Computed values

[PBEsol] AlAs₂Ga [P-4m2], +1.8% shear strain between [100] and [001] (remark: doubtful): static dielectric constant = 13.4
[PBEsol] Mg₃TiZr₂ [P4/mmm]: formation energy = 0.18 eV/atom
[MACE-MPA-0 (machine-learned potential)] Fe₂InZr [P4/mmm]: elastic constant C44 = 67.69 GPa, Poisson's ratio (Hill average) = 0.279, longitudinal speed of sound in a polycrystal = 4.878 km/s, transverse speed of sound in a polycrystal = 2.700 km/s, elastic Debye temperature = 355.5 K
[r2SCAN+rVV10] MnB (manganese monoboride) [I4₁/amd]: formation energy = -0.51 eV/atom; vs experiment: MnB (Pnma): formation enthalpy = -75.31 kJ/mol (298 K)
[PBEsol] PuAl3 [Pm-3m], +4.5% biaxial strain in the (001) plane: density of states within about 0.4 eV of the Fermi level = 1.157 states/eV per atom, mean in-plane stress, positive in tension = 6.303 GPa
[PBEsol] Br₂CoCrS₂, 2D sheet, +2% uniaxial strain along a shortest lattice vector: largest spin moment on one atom = 2.826 μB, energy relative to the unstrained cell = 2.992 meV/atom, uniaxial stress, positive in tension = 1.920 N/m
[r²SCAN] CdGeSe₄Zn [I-4], -4.5% biaxial strain in the (001) plane, other dimensions held: mean electron effective mass = 0.17 m_e
[LDA (VWN)] Au₅Co₄ [I4/mmm], no spin: density of states within about 0.4 eV of the Fermi level = 2.099 states/eV per atom
[PBEsol+D3(BJ)] COSe [R3m] (remark: doubtful): mean electron effective mass = 2.30 m_e
[SevenNet-l3i5 (machine-learned potential)] Ga2SbAs [P-6m2]: volume = 22.5 Å³/atom
[PBEsol] Pt₇Ti [P-6m2]: density of states within about 0.2 eV of the Fermi level = 1.193 states/eV per atom, shear modulus (Hill average) = 75.27 GPa, Young's modulus (Hill average) = 206.8 GPa, elastic constant C11 = 412.6 GPa, elastic constant C12 = 214.4 GPa, elastic constant C13 = 202.8 GPa
[r²SCAN] Al₂C₂MnMo₃ [P3m1]: net magnetic moment = 0.27 μB/atom
[PBEsol+SOC] Gd₂C (digadolinium carbide) [R-3m]: net magnetic moment = 5.06 μB/atom; vs experiment: saturation moment per atom = 5.2 μB (anti-CdCl2-type layered rhombohedral, single crystal, 2 K, vibrating sample magnetometry)
[MACE-MPA-0 (machine-learned potential)] CrTi2ZrN4 [R3m]: elastic constant C44 = 142.7 GPa, Poisson's ratio (Hill average) = 0.283, longitudinal speed of sound in a polycrystal = 8.044 km/s, transverse speed of sound in a polycrystal = 4.425 km/s, elastic Debye temperature = 682.6 K
[optPBE-vdW] AgSb [Cmcm]: volume = 23.6 Å³/atom
[TASK] I₂S₂Zr [P-1], +1.5% biaxial strain in the (001) plane, other dimensions held: computed band gap = 1.93 eV